half-Heusler zirconium nickel tin was studied in OFR2, where its lattice parameter a equals 6.090 angstrom. As measured, it has a = 6.109 Å (neutron powder diffraction).

Within DFT-PBE, cesium manganese bromide (CsMnBr3) [P6_3/mmc] is found to have a lattice parameter a of 7.829 angstrom and a c-axis length of 6.514 angstrom. In experiments on it, a = 7.618 Å (CsNiCl3 type).

Within AM05, Ni3Sn-type CdMg3 is found to have a lattice parameter a of 6.244 angstrom and a c-axis length of 5.049 angstrom. Measurements on it find a = 6.26, c = 5.07 Å (D0_19, phase below 160 °C).

Within PBE0, AlCe3 [P6_3/mmc] is found to have a lattice parameter a of 7.165 angstrom and a c-axis length of 5.442 angstrom. Experimentally, it has a = 7.04, c = 5.451 Å (α, hexagonal).

Within r2SCAN+D3, fluorite-type lutetium dihydride is found to have a lattice parameter a of 4.968 angstrom. Experimentally, it has a = 5.032 Å (cubic fluorite, powder XRD).

Within HSEsol, AlB2-type niobium diboride is found to have a lattice parameter a of 3.088 angstrom and a c-axis length of 3.267 angstrom. Experiment gives it a = 3.09, c = 3.31 Å (C32).

Within vdW-DF-cx, α-dibismuth trimolybdenum dodecaoxide is found to have a lattice parameter a of 7.711 angstrom, a unit-cell edge length b of 11.370 angstrom, a c-axis length of 11.853 angstrom and a crystallographic angle β of 114.92 °.

Within revTPSS, 3C-SiC [F-43m] is found to have a lattice parameter a of 4.357 angstrom. In the lab, SiC (F-43m) shows a = 4.36 Å (3C, 300 K).

hexavanadium tridecaoxide (V6O13) [C2/m] was studied in HSEsol, where its lattice parameter a equals 11.802 angstrom, its unit-cell edge length b equals 3.622 angstrom, its c-axis length equals 10.034 angstrom and its crystallographic angle β equals 100.90 °. In experiments on it, a = 11.922, b = 3.68, c = 10.138 Å (on the paper's own axes).

Within optB86b-vdW, cubic lead fluoride is found to have a lattice parameter a of 5.940 angstrom. Experimentally, it has a = 5.94 Å.

Within HSEsol, beryllium sulfate (BeSO4) [I-4] is found to have a lattice parameter a of 4.515 angstrom and a c-axis length of 6.884 angstrom. Experiment gives BeSO4 (I-4) a = 4.493, c = 6.894 Å (tetragonal).

anglesite (PbSO4) [Pnma] was studied in PBE0, where its lattice parameter a equals 8.530 angstrom, its unit-cell edge length b equals 5.482 angstrom and its c-axis length equals 7.062 angstrom. Experimentally, it has a = 8.48 Å (synchrotron powder XRD, on the paper's own axes).

rock-salt strontium telluride [Fm-3m] was studied in DFT-r2SCAN, where its lattice parameter a equals 6.707 angstrom. When SrTe (Fm-3m) is measured, a = 6.66 Å (NaCl type, 298 K).

Within B3LYP, 1T-zirconium disulfide (remark: it relaxed far from the starting structure) is found to have a lattice parameter a of 3.745 angstrom and a c-axis length of 8.987 angstrom. In experiments on it, a = 3.68, c = 5.85 Å (CdI2 type).

Within LAK, defect stannite In2HgTe4 is found to have a lattice parameter a of 6.401 angstrom and a c-axis length of 13.134 angstrom. Experimentally, In2HgTe4 (I-42m) has a = 6.186, c = 12.37 Å (defect stannite).

Within revTPSS, hexagonal holmium manganite [P6_3cm] is found to have a lattice parameter a of 6.079 angstrom and a c-axis length of 11.457 angstrom. Experiment gives it a = 6.135, c = 11.418 Å (hexagonal, 298 K, synchrotron powder XRD).

rock-salt indium monotelluride was studied in SCAN, where its lattice parameter a equals 6.204 angstrom. Experiment gives it a = 6.18 Å (cubic rocksalt, 300 K, powder X-ray diffraction).

post-perovskite calcium iridate was studied in r2SCAN+D3, where its lattice parameter a equals 3.162 angstrom, its unit-cell edge length b equals 9.728 angstrom and its c-axis length equals 7.269 angstrom. As measured, CaIrO3 (Cmcm) has a = 3.147, b = 9.869, c = 7.302 Å (298 K, diffraction, on the paper's own axes).

rock-salt yttrium nitride was studied in vdW-DF-cx, where its lattice parameter a equals 4.868 angstrom. As measured, it has a = 4.894 Å (B1).

rhombohedral potassium iodate [R3m] was studied in DFT-PBEsol, where its lattice parameter a equals 6.167 angstrom and its c-axis length equals 7.832 angstrom.

half-Heusler CdLiP [F-43m] was studied in vdW-DF2, where its lattice parameter a equals 6.292 angstrom. In the lab, CdLiP (F-43m) shows a = 6.096 Å (MgAgAs type).

Within revPBE+D3, B1 ytterbium arsenide is found to have a lattice parameter a of 5.684 angstrom. Experiment gives YbAs (Fm-3m) a = 5.698 Å (diffraction).

Within r2SCAN+rVV10, zircon gadolinium vanadate is found to have a lattice parameter a of 7.186 angstrom and a c-axis length of 6.330 angstrom. As measured, it has a = 7.199, c = 6.335 Å (powder).

Mn2CaO4 [Pbcm] was studied in MS2, where its lattice parameter a equals 3.171 angstrom, its unit-cell edge length b equals 9.918 angstrom and its c-axis length equals 9.658 angstrom. In experiments on it, a = 3.147, b = 9.953, c = 9.672 Å (20 K, diffraction, on the paper's own axes).

Within vdW-DF2, KSb5S8 [Pc] is found to have a lattice parameter a of 8.758 angstrom, a unit-cell edge length b of 20.377 angstrom, a c-axis length of 12.737 angstrom and a crystallographic angle β of 132.27 °.

Within optB88-vdW, manganese germanium diphosphide chalcopyrite is found to have a lattice parameter a of 5.544 angstrom and a c-axis length of 10.591 angstrom.

Within vdW-DF2, Zn3In2S6 [P3m1] is found to have a lattice parameter a of 4.007 angstrom and a c-axis length of 18.994 angstrom. In the lab, it shows a = 3.87, c = 18.9 Å (X-ray diffraction).

Within rVV10, B2 PtSc [Pm-3m] is found to have a lattice parameter a of 3.323 angstrom. Experimentally, it has a = 3.27 Å (CsCl type).

xenotime ytterbium phosphate was studied in revTPSS, where its lattice parameter a equals 6.870 angstrom and its c-axis length equals 5.992 angstrom. Measurements on it find a = 6.809, c = 5.964 Å (diffraction).

Within HSEsol, cyanospinel potassium tetracyanomercurate is found to have a lattice parameter a of 12.770 angstrom. When it is measured, a = 12.784 Å (spinel-type, 298 K, neutron powder diffraction).

Within RPBE, Sn2Ta2O7 [Fd-3m] is found to have a lattice parameter a of 10.800 angstrom. When it is measured, a = 10.57 Å (sukulaite).

PbAlO4B [Pnma] was studied in r2SCAN+rVV10, where its lattice parameter a equals 6.913 angstrom, its unit-cell edge length b equals 5.727 angstrom and its c-axis length equals 8.059 angstrom. In experiments on it, a = 6.921, b = 5.713, c = 8.021 Å (diffraction, on the paper's own axes).